Calculated properties

- Cr3Co (Pmmm): RPA@PBEsol (remark: doubtful: it includes the strain energy of another functional's geometry) formation energy 0.25 eV/atom
- monoclinic AuAsO2 (#11): HSE06 hybrid DFT calculated minimum direct band gap 2.756 eV
- monoclinic BaNb2O6 (barium metaniobate) (#12): DFT (PBEsol) K0 89 GPa
- rhombohedral BeCd3STe3 (#160): TM formation energy -0.33 eV/atom
- monoclinic Mo3S3Se2Te (#8), -0.75% isotropic strain within the (001) plane: rVV10 energy relative to the unstrained structure 1.491 meV per atom, mean in-plane stress σ∥ (positive = tensile) -1.544 GPa
- rhombohedral La2Rh3Ge (#166), -4.5% isotropic strain within the (0001) plane: PET-OMat-S (machine-learned potential) minimum optical phonon frequency ω_min at the Γ point (imaginary modes negative) 66.31 cm-1
- monoclinic MgCd3TeS3 (#8): HSE06 hybrid DFT calculated E_gap 2.23 eV
- tetragonal TaAgGa2 (#123): rSCAN (remark: doubtful) avg. Fermi velocity vF 7.016 10⁵ m/s
- tetragonal OF2 (oxygen difluoride) (#141), pressurized to 0.5 GPa: r2SCAN+D3(BJ) minimum optical phonon frequency ω_min at the Γ point (imaginary modes negative) 16.96 cm-1
- La2InAl (P4/mmm): HSE06 hybrid DFT mean density of states in a window of roughly ±0.2 eV centred on EF 0.331 states/eV per atom, avg. Fermi velocity vF 4.552 10⁵ m/s
- tetragonal InGa2AlSb4 (#121): DFT (PBEsol) K0 50 GPa
- tetragonal CaPtMnSi2 (#119): optPBE-vdW mean density of states in a window of roughly ±0.2 eV centred on EF 0.781 states/eV per atom, spin polarization ratio near the Fermi energy -45.15 %, maximum spin magnetic moment on a single atom 1.781 μB
- WMoPt2 (P4/mmm), on the lattice of WMoRh2: DFT (PBEsol) minimum optical phonon frequency ω_min at the Γ point (imaginary modes negative) 109.9 cm-1
- tetragonal HfZrZnGa (#119): MS-B86bl mean density of states in a window of roughly ±0.2 eV centred on EF 0.685 states/eV per atom, avg. Fermi velocity vF 3.971 10⁵ m/s
- Zr3C2N (P-3m1): optB86b-vdW formation energy -1.37 eV/atom
- monoclinic Au2In2SeS3 (#8): r2SCAN meta-GGA CBM effective mass 0.59 mₑ
- Hf4AsGeN2 (P-6m2): WC mean density of states in a window of roughly ±0.2 eV centred on EF 0.284 states/eV per atom
- Au2InAl3 (P-4m2): r2SCAN meta-GGA product of resistivity and electron mean free path along the c direction 11.47 10⁻¹⁶ Ω m²
- Ba2Zn3 (R-3m): r2SCAN meta-GGA mean density of states in a window of roughly ±0.2 eV centred on EF 1.086 states/eV per atom, isotropically averaged Drude plasma energy 3.044 eV, basal-plane Drude plasma energy ħω_p 3.174 eV, intraband plasma energy for polarisation parallel to the c axis 2.765 eV, bulk resistivity × MFP, directional mean 20.38 10⁻¹⁶ Ω m², (ρλ)_ab 18.42 10⁻¹⁶ Ω m²
- Be2Zn2TeSe3 (Pm): DFT (PBEsol) (remark: without LO-TO splitting) highest optical phonon frequency at Γ 501 cm-1
- cubic Mn2CoSn (#216), +2.4% [111] uniaxial strain: HSE06 hybrid DFT net magnetization 2.29 μB per atom [measured: unstrained Mn2CoSn (F-43m): saturation moment per atom = 0.745 μB (polycrystal, 5 K, SQUID)]
- hexagonal Mo4ZnAlC2 (#187): PET-MAD-S 1.6 (machine-learned potential) (remark: without LO-TO splitting) highest optical phonon frequency at Γ 610 cm-1
- Co2FeAl (Fm-3m), -1% biaxial strain in the (001) plane: HISS (remark: without LO-TO splitting) highest optical phonon frequency at Γ 356 cm-1
- orthorhombic LaGe5 (#71), +2.25% isotropic strain within the (100) plane: r2SCAN meta-GGA longest La–neighbour distance in the first coordination sphere 3.595 angstrom, strain perpendicular to the (100) plane -1.481 %
- rhombohedral BaCa3Pb8 (#155): PET-MAD-S 1.6 (machine-learned potential) atomic volume 37.2 Å³ per atom
- rhombohedral InAlN2 (#160): B3PW91 calculated E_gap 2.29 eV [measured: Al0.5In0.5N (alloy, wurtzite, P63mc): optical gap = 2.56 eV (film, sputtered on sapphire, degenerate n-type 10^20-10^21 cm-3, Burstein-Moss shifted)]
- CoCuAl2 (Fm-3m): PET-OMat-S (machine-learned potential) (remark: without LO-TO splitting) highest optical phonon frequency at Γ 312 cm-1
- monoclinic TlHfS2Cl (#11), -1.5% [010] uniaxial strain: evGW@r2SCAN calculated minimum direct band gap 2.977 eV
- ThCr2Si2-type SrCo2Si2: DFT (PBEsol) (remark: without LO-TO splitting) highest optical phonon frequency at Γ 398 cm-1
- rhombohedral Cd2Zn3S2Se3 (#160), +2% isotropic strain within the (11-20) plane: Stillinger-Weber (force field) energy relative to the unstrained structure 7.326 meV per atom, mean in-plane stress σ∥ (positive = tensile) 2.472 GPa
- trigonal NaLiCdO2 (#156), -1.5% isotropic strain within the (11-20) plane: r2SCAN meta-GGA ε(0) 9.6
- MgSiAs2 (Cm): optB88-vdW (remark: doubtful: it includes the strain energy of another functional's geometry) formation energy -0.28 eV/atom